DFT results

Crystal; Space group; System; observed; Theory; Remark; Result
HFeSe2; Pnnm; +4.5% equibiaxial strain in (100); -; MACE-MPA-0 (machine-learned potential); -; "energy relative to the unstrained cell 19.81 meV/atom; mean in-plane stress, positive in tension 4.311 GPa"
zincblende CdO; -; +1.5% equibiaxial strain in (001); unstrained CdO (Fm-3m): volume 12.95 Å³/atom (diffraction); PET-OMat-S (machine-learned potential); -; volume 17.2 Å³/atom
MgGeO2; P4/nmm; -; -; DFT (PBE); -; electron effective mass 0.43 m_e
HgS; P63mc; initialized in form 2 of P63mc; -; r2SCAN+D3(BJ); -; energy relative to the P63mc (form 1) structure 0.21 meV/atom
theta-Al2O3; -; (001) biaxial strain, ε∥ = +3%, ε⊥ = 0; unstrained Al2O3 (θ, C2/m): band gap 7.4 eV; HSE06@PBE; -; computed band gap 5.96 eV
SnMoSe2Te2; -; sheet; -; DFT (PBEsol); doubtful: it includes the strain energy of another functional's geometry; formation energy -0.12 eV/atom
β′-ZnAg; Pm-3m; -; -; r2SCAN meta-GGA; -; bulk modulus 109 GPa
SiGe; Cc; -; -; DFT (PBEsol); -; volume 21.4 Å³/atom
TaSi5C6; P3m1; -; -; DFT (PBE); -; volume 11.1 Å³/atom
Hf2ZrV2O10; R3m; -; -; DFT (PBEsol); doubtful; largest spin moment on one atom 1.103 μB
ordered PdGe0.5Si0.5; Pmma; -; -; optB88-vdW; -; formation energy -0.30 eV/atom
InCo3BiS2; R-3m; -3% biaxial strain in the (0001) plane; -; DFT (PBEsol); -; volume 15.0 Å³/atom
rutile (TiO2); -; +1% equibiaxial strain in (001); unstrained TiO2 (P42/mnm): volume 10.38 Å³/atom (diffraction); DFT (PBEsol); -; volume 10.5 Å³/atom
ordered Sr0.5Ca0.5RuO3; I-42m; -1.2% equibiaxial strain in (001); -; MACE-MPA-0 (machine-learned potential); -; "energy relative to the unstrained cell 1.845 meV/atom; mean in-plane stress, positive in tension -2.067 GPa"
ordered Ga0.5Al0.5N; Pm; -1.2% equibiaxial strain in (010); -; DFT (PBEsol); -; "energy relative to the unstrained cell 3.965 meV/atom; mean in-plane stress, positive in tension -4.732 GPa"
ordered Sc0.5In0.5N; P4/mmm; +3.6% uniaxial strain parallel to [110]; -; HSE06 hybrid DFT; -; computed smallest direct gap 1.656 eV
ordered Cs0.5Li0.5PbCl3; P4/mmm; -; -; PET-MAD-S 1.6 (machine-learned potential); -; volume 36.0 Å³/atom
ordered InSe0.75S0.25; P-6m2; -; -; PBE+D3; -; computed band gap 0.38 eV
HfSnS2Se2; P3m1; -1% equibiaxial strain in (0001); -; rev-vdW-DF2; doubtful: the gap is so narrow that the bands may be crossed or inverted; computed band gap 0.09 eV
BaSr2Nb3O9; P4/mmm; -; -; optB88-vdW; doubtful; density of states within about 0.4 eV of the Fermi level 0.237 states/eV per atom
ordered Cd0.25Mg0.75O; P3m1; -; -; HSE03; -; computed smallest direct gap 2.389 eV
Nb2CN; Cmmm; P4/mmm site ordering; -; DFT (PBE); -; density of states within about 0.4 eV of the Fermi level 0.419 states/eV per atom
SnSi2O6; C222; constrained to the GeSi2O6 lattice; -; DFT (PBEsol); -; computed smallest direct gap 3.319 eV
Ru2Cu3; R-3m; -; -; DFT (PBE); doubtful: it includes the strain energy of another functional's geometry; formation energy 0.14 eV/atom